spinel ZnCr$_{2}$Se$_{4}$ was studied in rev-vdW-DF2, where its length of lattice vector a equals 10.524 Å. In experiments on ZnCr2Se4 (Fd-3m), a = 10.486 Å (cubic spinel, 50 K, synchrotron X-ray powder diffraction).